DFT results

According to DFT-PBE, SnGeSi₆O₁₆ (#69) has a formation energy from the elements of -2.2 eV atom⁻¹.

According to PET-MAD-S 1.6 (machine-learned potential), tantalum tetratelluride (TaTe₄) (#124) has a volume per atom of 30 Å^3/atom. In experiments on TaTe4 (P4cc), the volume is 28.89 Å³/atom (diffraction).

According to DFT (LDA), a neutral Sn vacancy in SnPt2Se6 (P-3m1) (36-atom cell, from the pure elements) (remark: doubtful: it includes the strain energy of another functional's geometry) has a defect formation enthalpy ΔHf of 3.8 eV.

According to WC, Ca₃AsCl₃ (#221) has a theoretical largest energy gap near the Fermi level of 1.746 eV and a theoretical HOMO-LUMO energy gap ΔEHL of 1.746 eV.

According to DFT-PBE, the (0001) surface plane of 4H-germanium (13.4 Å film, hydrogen-capped) has a nucleus-to-nucleus film thickness excluding hydrogen atoms of 10.70 Å and a minimum pair distance r_min (H atoms omitted) of 2.475 Å.

At the DFT-PBEsol level, the (0001) surface plane of hexagonal close-packed zinc (11.6 Å film) shows a specific surface energy of 0.5 J m⁻². As measured, it has a surface energy of 0.4 J/m² (single crystal, (0001) face, 298 K, approximate value, cleavage).

At the DFT-PBE level, BTaO4 (I41/amd) shows a volume per atom of 9 Å^3/atom. In the lab, it shows a volume of 8.82 Å³/atom (diffraction).

At the DFT (LDA) level, the (001) surface of B20 MnSi (P213) (9.0 Å film) shows a net magnetic moment μ of 0.8 Bohr magnetons per atom.